Computed values

| Compound | Symmetry | System | experiment | Theory | Remark | Mean atomic volume [Å3/atom] |
|---|---|---|---|---|---|---|
| BaSc2As2 | I4/mmm | - | - | optB86b-vdW | - | 26 |
| Ta2MoW3 | Cmmm, no. 65 | - | - | r2SCAN+D3(BJ)-ATM | - | 16 |
| Nb4ZnAlC2 | P-6m2, no. 187 | - | - | SevenNet-0 (machine-learned potential) | - | 15 |
| Ga4NAs3 | Pmm2 | - | - | SOGGA | - | 19 |
| SrMn2Bi2 | I4/mmm | at 0.5 GPa | - | r2SCAN+rVV10 | - | 27 |
| Ga5N2P2Sb | R3m, no. 160 | - | - | optB88-vdW | - | 19 |
| Pt | Cmcm, no. 63 | - | Pt (Fm-3m): volume 15.08 Å³/atom (diffraction) | PBEsol | - | 15 |
| Na2TlBiI3Br3 | P1, no. 1 | - | - | PET-OMat-S (machine-learned potential) | - | 40 |
| Mg2ZrS3O | Cm, no. 8 | - | - | MACE-MPA-0 (machine-learned potential) | - | 21 |
| cubic ZrN | - | uniaxial strain ε = +1.5% along [111] | unstrained ZrN (Fm-3m): volume 11.99 Å³/atom (diffraction) | vdW-DF3-opt1 | - | 12 |
| LuScGe2 | Amm2, no. 38 | - | - | PBEsol | - | 20 |
| TiNb3 | P4/nmm, no. 129 | - | - | PBEsol | - | 17 |
| Pt5Au | P4/mmm | -2.4% biaxial strain in the (001) plane | - | PBEsol | - | 15 |
| KRbNa2ZrS3Se | Cm, no. 8 | - | - | MACE-MPA-0 (machine-learned potential) | doubtful: the cells may differ in a second way, such as a distortion that only some of them made, so their differences needn't come from the stated change | 36 |
| Ba2GeO4 | I4/mmm, no. 139 | uniaxial strain ε = +2% along [001] | - | rigid-ion Morse (force field) | - | 15 |
| CaCu | Cmcm, no. 63 | - | - | HSE06 | - | 25 |
| MgMoN2 | P6_3/mmc, no. 194 | 6 GPa | MgMoN2 (P63/mmc) at ambient pressure: volume 9.68 Å³/atom (298 K, diffraction) | AM05 | - | 9 |
| MgCdZnTe2Se | C2, no. 5 | - | - | OFR2 | - | 29 |
| SrTiO3 | Imma | - | SrTiO3 (Pm-3m): volume 11.85 Å³/atom (diffraction) | mBEEF | - | 12 |
| Cd8S6SeTe | R3m, no. 160 | uniaxial strain ε = +1% along [0001] | - | r2SCAN50 | - | 27 |
| CdCN2 | R-3m, no. 166 | - | volume 13.10 Å³/atom (diffraction) | LDA | - | 13 |
| PdZr2 | I4/mcm | - | PdZr2 (I4/mmm): volume 19.87 Å³/atom (diffraction) | r2SCAN | - | 20 |
| Mo2N | P-31m, no. 162 | - | Mo2N (I41/amd): volume 11.76 Å³/atom (diffraction) | PET-OMat-S (machine-learned potential) | - | 12 |
| SrZnO2 | R-3m, no. 166 | +1.2% isotropic strain within the (0001) plane | unstrained SrZnO2 (Pnma): volume 13.90 Å³/atom (diffraction) | SevenNet-0 (machine-learned potential) | - | 20 |